First-principles data

When Mn2LaGe2 (space group I4/mmm, #139) is calculated with r2SCAN, the computed band gap is 0.00 eV.
When the (10-10) face of Be9O6N2 (space group P6_3/mmc, #194) is calculated with PBEsol, the ionization energy is 5.03 eV.
We ran r2SCAN on ordered Ge0.125Si0.875O2 (space group P3_121, #152) and found that its magnetic moment is 0.00 μB/atom.
When Ti8O13 (space group R-3, #148) is calculated with r2SCAN+U, the largest atomic magnetic moment is 0.63 μ_B, the μ_0M_s is 0.00 T and the E(lowest non-FM order) − E(FM) is -7 meV per magnetic atom.
When V2NiO6 (space group P2_1/c, #14) is calculated with r2SCAN, with HSE06's ε∞, the static εr is 24.9.
Experimentally, CsIO3 (R3m) has a band gap of 4.2 eV (powder). We ran G0W0 with spin-orbit coupling on CsIO3 (space group I4cm, #108) and found that its computed band gap is 5.43 eV.
We ran r2SCANh on Fe2GeS4 (space group I-4) and found that its V/N is 20.9 A^3/atom.
We ran r2SCAN on Gd2Ti2O7 (space group Fd-3m) and found that its G-modulus is 107 GPa and its elastic modulus is 273 GPa.
We ran r2SCAN on WVTa2Se6 (space group P6_322, #182) and found that its ΔEf is -0.85 eV atom⁻¹.
We ran DD-r2SCANH with spin-orbit coupling on MgBaTe2O7 (space group Ama2, #40) and found that its computed band gap is 5.09 eV.
We ran r2SCAN on Ti3Ca2N5 (space group R-3m, #166) and found that its V/N is 11.1 A^3/atom.
We ran r2SCAN on the (10-11) surface of Ag3Au5S4 (space group R-3m) (remark: perhaps lowered by a distortion) and found that its surface energy σ is 0.42 J m-2.
We ran the Bethe-Salpeter equation (on r2SCAN's bands) on NdPO4 (space group I41/amd) and found that its BSE binding energy of the lowest singlet exciton is 1.147 eV, its E(first bright exciton) − E(S1) is 180 meV, its E(first non-dark singlet) − E(S1) is 180 meV, its total oscillator strength f_tot of the first bright exciton is 4.91 per nm³, its lowest bright exciton oscillator strength for optimally polarised light is 7.4 per nm³ and its exciton singlet–triplet splitting is 135.3 meV.
We ran HSE06 on Be2ZnHgTe4 (space group Pc, #7) and found that its min[E_CB2(k) − E_CB1(k)] for k near the CBM (HSE06, up to 5 eV) is 0.04 eV and its HSE06 DOS effective mass m*d (electron or hole, whichever is larger) is 0.65 m0.
We ran r2SCAN's bands fitted to HSE06's (with spin-orbit coupling) on LiTiCoSi (space group F-43m) (temperature: 900, bands: hse06, carriers: holes, doping: 19) and found that its bandgap of the input band structure (HSE06 with SOC) is 1.96 eV.
We ran r2SCAN with the coupling to phonons on Nb4CN2 (space group Cmmm, #65) (spin-orbit: if heavy) and found that its electronic heat capacity coefficient calculated with r2SCAN, after any correction for spin-orbit interaction is 12.17 mJ/(mol K²).
When AuZnCuSiTe4 (space group I-4, #82) is calculated with HSE06+D3, the V/N is 26.7 A^3/atom.
When VCuTlO4 (space group Pna2_1, #33) is calculated with r2SCAN+U, the computed band gap is 1.68 eV.
When Na2NiO2 (space group Immm) is calculated with r2SCAN+U, the ΔEf is -1.34 eV atom⁻¹.
We ran PBEsol, from the optical spectrum on Sc4Ca6Li2O11 (space group R-3m, #166) (wavelength: 555, thickness: 200) and found that its Drude plasma frequency is 2.60 eV.
We ran r2SCAN on Be6Li (space group R-3, #148) and found that its ΔEf is 0.12 eV atom⁻¹.
We ran r2SCAN on Al2CaSiS6 (space group P1, #1) and found that its bulk modulus B is 22 GPa.
When TaAg3Te4 (space group P-43m, #215) (temperature: 300) is calculated with r2SCAN+rVV10, the LTC in the direction of easiest heat flow at 300 K from the phonon Boltzmann equation at the r2SCAN level is 2.22 W/m-K, the directionally averaged lattice thermal conductivity κl at 300 K for a monoisotopic composition (Peierls–Boltzmann equation, r2SCAN) is 2.23 W/m-K, the four-phonon scattering rate of heat-carrying phonons normalized to their total rate at 300 K (Boltzmann equation, r2SCAN functional) is 33.5 %, the phonon mean free path at which the normalized cumulative κL reaches 0.5 (BTE with r2SCAN, T = 300 K) is 85.1 nm, the lattice thermal conductivity κa at 300 K from r2SCAN BTE calculations is 2.22 W/m-K and the lattice contribution to the thermal conductivity along b at 300 K (Boltzmann transport, r2SCAN meta-GGA) is 2.22 W/m-K.
When AgBa8P5 (space group P2_1/m, #11) is calculated with r2SCAN+rVV10, the ΔEf is -1.10 eV atom⁻¹.